Q: What does r²SCAN+U give for Cu5FeGa6O13 [#187]?
A: The highest magnetic moment on any atom is 3.54 Bohr magnetons, the saturation magnetization is 0.00 T and the lowest energy among non-FM spin configurations, referenced to FM is -195 meV per magnetic atom.

Q: What does DFT (r2SCAN) give for the (011) surface of Fe13Si2 [P-1]?
A: The work function φ is 4.01 eV.

Task: estimate the DFT-PBEsol result for V2Fe4BeSi [#123].
Answer: magnetic moment 0.00 Bohr magnetons per atom

Q: What does DFT (r2SCAN) give for LiFe6Ge4(02-21) surface [#166]?
A: The E_surf is 1.36 J/m2.

Q: What does DFT (r2SCAN) give for Fe3Pt2 [#123]?
A: The magnetic moment is 2.00 Bohr magnetons per atom.

Q: What does DFT (r2SCAN) give for SrTiO [#2]?
A: The highest magnetic moment on any atom is 0.54 Bohr magnetons, the saturation magnetization is 0.00 T and the absolute value of the spin polarization at E_F is 0.00 %.

In the lab, FeTa2O6 (P42/mnm) shows a volume of 11.58 Å³/atom (diffraction).
Q: What does r²SCAN+U+rVV10 give for iron(II) tantalate (FeTa2O6) [#136]?
A: The cell volume per atom is 11.5 Å³/atom.

Q: What does DFT (r2SCAN) give for the (110) surface of Mn2TiSi [Fm-3m]?
A: The E_surf is 2.05 J/m2.